Computed values

Calculations on Pb3In2O5Se (P4/mmm) with HSE06 yield a calculated direct band gap of 1.432 eV.
Calculations on a sheet of Au3Ga3Se4Te2 (on the lattice of In3Ga3Se4Te2) with PBEsol yield a N(E) within ~0.2 eV of EF of 0.284 states/eV per atom.
With r2SCAN, we obtain for Sr2Pb2Mg2P2BiSb (Cm) (on the lattice of Sr2Ca2Mg2P2BiSb) (remark: doubtful) an effective mass of electrons of 0.14 m₀.
Calculations on Na2ScRuO6 (Fm-3m) with LDA (VWN) yield a N(E) within ~0.2 eV of EF of 0.320 states/eV per atom.
With LDA, we obtain for In2Al4As3P3 (P3m1) a mean atomic volume of 23.0 Å³/atom.
Calculations on Lu2CuO4 (I4/mmm) with r2SCAN yield an enthalpy of formation of -2.90 eV/atom.
With r2SCAN, we obtain for Ba2IrRuIn4 (Amm2) a N(E) within ~0.2 eV of EF of 0.608 states/eV per atom.
With SevenNet-0 (machine-learned potential), we obtain for Co2Ni3Al3 (Amm2) (at 2.5 GPa) (remark: doubtful: it relaxed to a cell whose proportions differ from the given one's by over 8%) a mean atomic volume of 11.5 Å³/atom.
Calculations on RhPt3 (Pm-3m) (+1.2% biaxial strain in the (001) plane) with vdW-DF-cx yield a calculated bandgap of 0.00 eV.
With MACE-MPA-0 (machine-learned potential), we obtain for SnS2 (Fd-3m) (+3.6% shear strain between [001] and [110]) an E(ε) − E(0) of 3.275 meV/atom and a shearing stress of 1.224 GPa.
With PET-MAD-S 1.6 (machine-learned potential), we obtain for Ta2Nb5 (I4/mmm) a mean atomic volume of 18.2 Å³/atom.
With r2SCAN, we obtain for Y2Al3InN6 (P1) (remark: doubtful: it includes the strain energy of another functional's geometry) an enthalpy of formation of -1.32 eV/atom.
Calculations on Al4CO4 (Cmc21) (+2% biaxial strain in the (001) plane) with HSE06 yield a d_max from C to its first coordination shell of 1.971 angstrom and an ε⊥ (normal to the (001) plane) of -1.697 %.
With PBEsol, we obtain for Mg2CuGaSe4 (Aem2) an energy relative to the I-42m ordering of 6.903 meV/atom and a hole eff. mass (directional harmonic avg.) of 0.376 m₀.
Calculations on CNH6F (R3m) with r2SCAN+D3(BJ) yield a mean atomic volume of 8.0 Å³/atom.
Calculations on BaCuTe2 (P4/nmm) with PET-MAD-S 1.6 (machine-learned potential) yield a second-order elastic constant C44 of 12.03 GPa, a Poisson's ratio νH in the Hill approximation of 0.356, a polycrystalline longitudinal elastic wave velocity vl of 3.001 km/s, a vt (polycrystal) of 1.417 km/s and a θD^el of 151.5 K.
With r2SCAN, we obtain for AuAg6 (R-3m) (at 2.5 GPa) a volumetric strain of -2.151 %.
Calculations on NbHf2Se2Te4 (P3m1) (on the lattice of NbMo2Se2Te4) with r2SCAN yield a calculated bandgap of 0.00 eV.
Calculations on Cu4SnGeTe6 (Cm) with r2SCAN yield a lattice constant a of 7.398 angstrom, a length of lattice vector b of 12.83 angstrom, a unit-cell edge length c of 7.397 angstrom, a calculated density of 6.038 g/cm3, an average distance from each atom to its closest neighbor of 2.585 angstrom and a lattice angle β of the conventional cell of 108.4 deg.
With EAM (force field), we obtain for W3Cu2Al4 (C2/m) a G_Hill of 35.16 GPa, a Young's modulus (Voigt–Reuss–Hill average) of 95.86 GPa, a Poisson's ratio νH in the Hill approximation of 0.363, a polycrystalline longitudinal elastic wave velocity vl of 4.280 km/s, a vt (polycrystal) of 1.984 km/s and a θD^el of 262.7 K.
Calculations on SrPd2O6 (P-31m) with TM yield a N(E) within ~0.2 eV of EF of 1.101 states/eV per atom.
Calculations on RuZrNbN2 (R3m) (-1% uniaxial strain along [0001]) with PBEsol yield a mean atomic volume of 12.1 Å³/atom.
With optPBE-vdW, we obtain for hexagonal Ta2N (P-31m) (+1.2% uniaxial strain along [1-100]) a N(E) within ~0.2 eV of EF of 0.363 states/eV per atom, an E(ε) − E(0) of 1.907 meV/atom and a longitudinal stress in uniaxial tension (+) or compression (−) of 3.993 GPa.
Experiment gives unstrained SiSe2 (phase not stated) a band gap of 2.4 eV. Calculations on SiSe2 (P-3m1) (+0.75% biaxial strain in the (0001) plane) with M06-SX yield a calculated bandgap of 1.32 eV.
Calculations on Hf6MnAsP (P-6) (spins alternating (0001) planes) with r2SCAN (remark: doubtful) yield a largest on-site spin moment of 1.574 Bohr magnetons.
Calculations on Mg2SnSiN4 (I-42m) with r2SCAN yield a median of the energy distribution of optical transitions of 7.676 eV.
With OFR2, we obtain for Ti2V2C3 (C2/m) (remark: doubtful: it includes the strain energy of another functional's geometry) an enthalpy of formation of -0.85 eV/atom.
Calculations on FePt3Ni2 (P-1) (P-1 order) with EAM (force field) yield a G_Hill of 49.43 GPa, a Young's modulus (Voigt–Reuss–Hill average) of 137.3 GPa, a highest Gamma-point phonon wavenumber of the calculated cell of 253.0 cm⁻¹, an energy relative to the C2/m ordering of -2.551 meV/atom, a Poisson's ratio νH in the Hill approximation of 0.390 and a polycrystalline longitudinal elastic wave velocity vl of 4.060 km/s.
With LDA, we obtain for Hf2Fe2Ir2TlGa (P-4m2) a N(E) within ~0.4 eV of EF of 0.500 states/eV per atom.
Calculations on Au2ZnGa3 (P42/mcm) with HSE06 (remark: doubtful: it includes the strain energy of another functional's geometry) yield an energy relative to the Pn-3m ordering of 8.340 meV/atom.
With r2SCAN, we obtain for MnFe2Sn (P4/mmm) a N(E) within ~0.4 eV of EF of 0.834 states/eV per atom, a spin polarization near the Fermi level of -25.60 % and a largest on-site spin moment of 3.479 Bohr magnetons.
When Fe3Sn (P63/mmc) is measured, the volume is 13.98 Å³/atom (diffraction). Calculations on Fe3Sn (P63/mmc) with PBEsol yield a mean atomic volume of 13.2 Å³/atom.